{"compound": "YBi₂MnO₆ (yttrium bismuth manganese oxide)", "space_group": "P1, triclinic", "method": "r2SCAN+U and HSE06", "static dielectric constant": 29.6}
{"compound": "BaHI (barium hydride iodide)", "space_group": "P4/nmm, tetragonal", "method": "r2SCAN and r2SCAN+rVV10", "static dielectric constant": 9.1}
{"compound": "ZnSc₂GeO₆", "space_group": "R3, rhombohedral", "method": "r2SCAN", "static dielectric constant": 18.1}
{"compound": "Ba₃V₂Se₃S₄", "space_group": "P6₃, hexagonal", "method": "r2SCAN+rVV10 and PBEsol+U", "static dielectric constant": 14.4}
{"compound": "rock salt magnesium oxide", "method": "r2SCAN", "static dielectric constant": 9.8, "experiment": "static permittivity 9.6 (cubic)"}
{"compound": "NiAlCrO₄ (nickel aluminum chromium oxide)", "space_group": "P4₁22, tetragonal", "method": "r2SCAN+U and HSE06", "static dielectric constant": 8.5}
{"compound": "BaZnSnS₄ (barium zinc tin sulfide)", "space_group": "Fdd2, orthorhombic", "method": "r2SCAN and r2SCAN+rVV10", "static dielectric constant": 8.5}
{"compound": "K4CuV5O15Cl", "space_group": "P4", "method": "r2SCAN and HSE06", "static dielectric constant": 9.8}
{"compound": "Li3Ni2SbO6", "space_group": "C2/m", "method": "r2SCAN+U and HSE06", "static dielectric constant": 14.6}
{"compound": "Ba₄P₂S", "space_group": "Fd3̄m, cubic", "method": "r2SCAN and r2SCAN+rVV10", "static dielectric constant": 9.8}
{"compound": "LaAlO₃ (lanthanum aluminate)", "space_group": "I4/mcm, tetragonal", "method": "r2SCAN", "remark": "has imaginary modes", "static dielectric constant": 27.1, "experiment": "LaAlO3 (R-3c): static permittivity 24.1 (single crystal, K11 and K33 about equal, at 145 GHz)"}
{"compound": "Ga₂CrSbO₈", "space_group": "Cmmm, orthorhombic", "method": "r2SCAN+U and HSE06", "static dielectric constant": 48.6}
{"compound": "double perovskite La₂FeCrO₆", "space_group": "P2₁/c, monoclinic", "method": "r2SCAN+U and HSE06", "static dielectric constant": 26.8}
{"compound": "Na₃MoCl₆ (sodium hexachloromolybdate(III))", "space_group": "P3̄1c, trigonal", "method": "r2SCAN+U+rVV10 and HSE06", "static dielectric constant": 5.0}
{"compound": "MgInSb (magnesium indium antimonide)", "space_group": "Pnma, orthorhombic", "method": "r2SCAN and r2SCAN+rVV10", "static dielectric constant": 56.9}
{"compound": "La2ZrSe5", "space_group": "Pnma", "method": "r2SCAN and r2SCAN+rVV10", "static dielectric constant": 21.7}
{"compound": "BaMnF₅ (barium manganese fluoride)", "space_group": "P2₁2₁2₁, orthorhombic", "method": "r2SCAN+U and HSE06", "static dielectric constant": 8.8}
{"compound": "BiCo₂F₉ (bismuth cobalt fluoride)", "space_group": "C2, monoclinic", "method": "r2SCAN+U and HSE06", "static dielectric constant": 10.2}
{"compound": "NbP2S8", "space_group": "P-4n2", "method": "r2SCAN", "static dielectric constant": 6.3}
{"compound": "PbS", "space_group": "Pnma", "method": "r2SCAN and r2SCAN+rVV10", "static dielectric constant": 48.7, "experiment": "PbS (rock salt, Fm-3m): static permittivity 170 (300 K)"}
{"compound": "Ba₂SrO₃ (barium strontium oxide)", "space_group": "Immm, orthorhombic", "method": "r2SCAN", "static dielectric constant": 39.9}
{"compound": "Ba₄Ru₃O₁₀ (barium ruthenium oxide)", "space_group": "Cmce, orthorhombic", "method": "PBEsol+U", "static dielectric constant": 44.9}
{"compound": "AgAuP₃ (silver gold phosphide)", "space_group": "C2/m, monoclinic", "method": "r2SCAN", "static dielectric constant": 16.3}
{"compound": "perovskite BaZrS3", "space_group": "Pnma", "method": "r2SCAN and r2SCAN+rVV10", "static dielectric constant": 61.5, "experiment": "static permittivity 80 (distorted perovskite (GdFeO3 type), single crystal, impedance spectroscopy)"}
{"compound": "Ga₃Al₂P₃S₃", "space_group": "Pmm2, orthorhombic", "method": "r2SCAN", "static dielectric constant": 9.2}
{"compound": "magnesium metasilicate orthopyroxene", "method": "r2SCAN", "static dielectric constant": 6.9, "experiment": "static permittivity 8.23 (enstatite)"}
{"compound": "InRhF6", "space_group": "R-3", "method": "r2SCAN", "static dielectric constant": 5.3}
{"compound": "double perovskite barium nickel tungstate", "method": "PBEsol+U", "static dielectric constant": 20.9, "experiment": "BaNi0.5W0.5O3 (alloy, Fm-3m): static permittivity 17.1 (ceramic, at 13.3 GHz)"}
{"compound": "wolframite-type scandium tantalate", "method": "r2SCAN", "static dielectric constant": 22.2}
{"compound": "CoMnCr2O6", "space_group": "R3", "method": "r2SCAN+U and HSE06", "static dielectric constant": 12.3}
{"compound": "La3BO3N2", "space_group": "Pnma", "method": "r2SCAN", "static dielectric constant": 24.7}
{"compound": "wurtz-stannite Cu₂FeSiS₄", "method": "r2SCAN and HSE06", "static dielectric constant": 8.2}